rev-vdW-DF2 gives AlPS4 in I222 a net magnetization of 0.00 μB/atom.

Boltzmann equation in PET-MAD, on a structure that the potential relaxed and DFT didn't predicts that trigonal LiIrS2 in P-3m1, no. 164 (temperature: 300) has a direction-averaged lattice thermal conductivity at 300 K from the phonon BTE with a machine-learning interatomic potential of 12.70 W/(m K), a lattice thermal conductivity along the most conductive direction at 300 K from the Boltzmann transport equation with a machine-learned potential of 17.72 W/(m K), a lattice thermal conductivity along the least conductive direction at 300 K (BTE, machine-learned potential) of 2.68 W/(m K), a ratio of maximum to minimum directional lattice thermal conductivity at 300 K from the Boltzmann transport equation with a machine learning interatomic potential of 6.62, an isotropic average of κl at 300 K in the absence of isotopic disorder (MLFF-based Boltzmann transport calculation) of 12.86 W/(m K) and an average phonon linewidth-to-frequency ratio at 300 K from the Boltzmann transport equation with a machine-learned interatomic potential of 1.4 %.

r²SCAN, Reuss's bound at 300 K gives Y3Au3Sb4 in I-43d a bulk modulus (Reuss bound) at 300 K calculated with r²SCAN of 82 GPa.

r2SCAN predicts that tetragonal Li4WO5 in I4, no. 79 has a theoretical density of 5.48 g/cm3, a ΔE vs. competing phases of 30 meV/atom and an E_coh of 5.21 eV atom⁻¹.

r²SCAN+rVV10 gives K4CaBi2 in R-3m a net magnetization of 0.00 μB/atom.

phonons at Γ and the response to a field (r²SCAN) gives NaNbO2 in P63/mmc (temperature: 300, bands: hse06, carriers: holes, doping: 19) a static relative permittivity supplied to AMSET of 10.7 and a ħω_po of 59 meV.

r²SCAN+rVV10 predicts that orthorhombic Pb2SnF6 in Pcc2, no. 27 has a net magnetization of 0.00 μB/atom.

r2SCAN gives monoclinic Hg2O in C2/c, no. 15 an effective hole mass mh* along the direction of largest mass of 2.27 m₀, a splitting between the top two valence bands at the VBM of 0.98 eV, a closest approach in energy of the next band to the lowest conduction band in the vicinity of the CBM of 2.02 eV, a minimum splitting between the top two valence bands near the VBM of 0.49 eV, an energy separation between the CBM and the opposite-spin conduction band edge of 0.00 eV and an absolute VBM offset between spin channels of 0.00 eV.

r²SCAN+rVV10 gives rhombohedral Ca2P in R-3m, no. 166 a smallest eigenvalue of the plasma frequency tensor of 1.64 eV, a solar absorptance of a flat surface of 73 %, a plasmonic quality factor −ε1/ε2 at 633 nm of 0.00 and an optical reflectivity at a wavelength of 633 nm of 23 %.

perturbation theory for the dielectric response (r²SCAN) gives hexagonal NaSrP in P-62m, no. 189 a high-frequency dielectric constant ε∞ used in the polaron model of 6.71.

r2SCAN gives monoclinic KBeAs in C2/m, no. 12 a cell volume per atom of 24.4 Å3/atom.

at 0 K, r²SCAN+rVV10 gives plumboselite (Pb3O2(SeO3)) a largest component of the clamped Pockels tensor of 3.03 pm/V, a maximum n³r (clamped) of 32.8 pm/V and a maximum clamped electro-optic figure of merit n³r/ε (ε along the field) of 1.53 pm/V.

r2SCAN predicts that BaP2O6 in Pna21 has a formation energy from the elements of -2.73 eV atom⁻¹.

r2SCAN predicts that SrPtAl in P4/nmm has a logarithmic moment ω_log of the Eliashberg spectral function at the r2SCAN level of 9.5 meV, an intrinsic London penetration depth calculated with r²SCAN of 47 nm, a ξ0 (clean limit, r2SCAN) of 2001 nm and a λ⟨ω²⟩ of 114 meV².

r2SCAN gives orthorhombic Ca2Ti3O8 in Cmm2, no. 35 a theoretical density of 3.44 g/cm3, a ΔE vs. competing phases of 62 meV/atom and an E_coh of 6.51 eV atom⁻¹.

r²SCAN+D4 gives rhombohedral GeCN2 in R-3m, no. 166 a minimum splitting between the top two valence bands near the VBM of 2.09 eV, an effective hole mass mh* along the direction of smallest mass of 0.16 m₀, an effective hole mass mh* along the direction of largest mass of 1.09 m₀ and a splitting between the top two valence bands at the VBM of 2.31 eV.

r²SCAN+rVV10 gives monoclinic Na3DyCl6 in P21/c, no. 14 a min. optical phonon freq. of 18 cm⁻¹, an ω_max(Γ) with LO–TO splitting of 301 cm⁻¹ and a frequency ω for in-phase motion of sodium and its periodic copies of 150 cm⁻¹.

r2SCAN predicts that cubic V3Fe3C in Fd-3m, no. 227 has a transport spin polarization of 3 %, an ωp,min over all directions of 2.19 eV, a max. eigenvalue of the ωp tensor of 2.19 eV, a product of bulk resistivity and electron mean free path of 18.9 10⁻¹⁶ Ω m², a minimum ρλ over the transport axes of 18.9 10⁻¹⁶ Ω m² and a ρλ along the worst axis of 18.9 10⁻¹⁶ Ω m².

r2SCAN predicts that Lu8Os3O12F24 in P-4m2 has a high-frequency relative permittivity of 2.26, a lowest optical phonon frequency at Γ of 28 cm⁻¹ and an ω_max(Γ) with LO–TO splitting of 1035 cm⁻¹.

a learned potential, quasi-harmonic to first order, on a structure that the potential relaxed and DFT didn't gives VO in Pmmn an average linear thermal expansion coefficient at 300 K (machine-learning potential) of 3.4 ppm/K, an average linear CTE (300–1000 K, MLIP) of 4.7 ppm/K, a Grüneisen parameter γ at 300 K (MLIP) of 0.53, a thermal pressure coefficient at 300 K from a machine-learning potential of 1.76 MPa/K, a MLIP-predicted coefficient of thermal expansion αa at 300 K of 3.4 ppm/K and a b-axis CTE at 300 K (ML potential) of 3.4 ppm/K.

HSE06 gives orthorhombic BaCu2O2 in Fmmm, no. 69 a cell volume per atom of 15.1 Å3/atom. In the lab, BaCu2O2 (I41/amd) shows a volume of 16.48 Å³/atom (diffraction).

r²SCAN+rVV10 gives LaRh2Ge2 in I4/mmm a main component Vzz of the lanthanum EFG tensor of -6.44 10²¹ V/m², a field-gradient asymmetry (Vxx − Vyy)/Vzz at the La nucleus of 0.00 and a highest nuclear quadrupole resonance frequency of lanthanum-139 of 6.87 MHz.

r2SCAN gives rhombohedral Cs2Pd3PtH2 in R-3m, no. 166 a formation energy from the elements of -0.17 eV atom⁻¹.

r²SCAN+rVV10 predicts that tetragonal CsMn4As3 in P4/mmm, no. 123 has a net magnetization of 0.00 μB/atom.

r2SCAN predicts that orthorhombic ThPtCd in Pnma, no. 62 has a formation energy from the elements of -0.92 eV atom⁻¹.

DD-r²SCANH with spin-orbit coupling predicts that tetragonal LuPaO4 in I41/amd, no. 141 has a DD-r2SCANH minimum direct gap minus fundamental gap of 0.21 eV.

r²SCAN+rVV10 gives orthorhombic BiSeBr in Pnma, no. 62 an εs of 31.5.

r²SCAN+rVV10, for the best-conducting or the mean polarisation predicts that orthorhombic AgBaO2 in Cmcm, no. 63 has a photon energy for an interband contribution of 1 to the imaginary permittivity (light polarized along the best-conducting direction or polarization-averaged) of 2.93 eV and a first plasmon energy Ep (best-conducting or mean polarisation) of 2.62 eV.

r2SCAN predicts that tetragonal LiCa2BC2 in P42/mnm, no. 136 has a cell volume per atom of 15.4 Å3/atom.

r2SCAN gives orthorhombic Sc2Sn7 in Pmmn, no. 59 a theoretical density of 6.75 g/cm3, an E_coh of 3.70 eV atom⁻¹ and a density of states at the Fermi energy of 0.456 per eV per atom.

the Bethe-Salpeter equation (on r²SCAN's bands) gives orthorhombic KPO2F2 in Pnma, no. 62 (gap: G0W0) a lowest singlet exciton binding energy from the Bethe–Salpeter equation of 2.007 eV, an energy of the first bright exciton relative to the lowest singlet exciton of 47 meV, an E(first non-dark singlet) − E(S1) of 47 meV, a total oscillator strength of the lowest bright exciton of 0.28 per nm³, a first bright exciton's oscillator strength in its most strongly absorbed polarisation of 0.8 per nm³ and a singlet–triplet exchange splitting of the lowest exciton of 347.2 meV.

anisotropic Eliashberg theory in PBEsol predicts that orthorhombic Sr3Al2Ge2 in Immm, no. 71 has a Tc (aniso. Eliashberg) of 0.0 K.